DFT results

Calculations on SnNbCa2O6 [I4/m] (at a pressure of 5 GPa) with PET-MAD-S 1.6 (machine-learned potential) yield a volume per atom of 12.2 Å3/atom.
With PET-OMat-S (machine-learned potential), we obtain for Ga2SbAs [C2/m] a volume per atom of 27.3 Å3/atom.
With rVV10, we obtain for MgGeSe2 [P4mm] a volume per atom of 26.3 Å3/atom.
As measured, PdS2 (Pbca) has a volume of 18.99 Å³/atom (diffraction). With vdW-DF-C09, we obtain for PdS2 (palladium disulfide) [Pbca] (remark: doubtful: it relaxed to a cell whose proportions differ from the given one's by over 8%) a volume per atom of 17.4 Å3/atom.
Calculations on AlGa3 [P4/mmm] with PBEsol yield a volume per atom of 17.4 Å3/atom.
With PET-OMAD-S+D3(BJ) (machine-learned potential), we obtain for Sb3AsSe3 [R3m] (+2.4% strain applied along the [1-100] axis) a volume per atom of 26.3 Å3/atom.
With PBEsol, we obtain for Lu2ScAlO6 [I4/m] a volume per atom of 10.9 Å3/atom.
Calculations on NiCo3GeSi3 [R3] ((0001)-plane biaxial strain: +2%) with GFN1-xTB (tight binding) yield a volume per atom of 11.9 Å3/atom.
Calculations on Pb3Hf2TiO9 [Pm] with r2SCAN (remark: doubtful) yield a volume per atom of 13.7 Å3/atom.
Calculations on Co6MoW [P-6m2] (+2% strain applied along the [11-20] axis) with EAM (force field) yield a volume per atom of 12.2 Å3/atom.
Calculations on Zr2N2O [I4/mmm] with PET-MAD-S 1.6 (machine-learned potential) yield a volume per atom of 17.8 Å3/atom.
With r2SCAN, we obtain for Sn3Sr2BaO9 [P4/mmm] a volume per atom of 13.7 Å3/atom.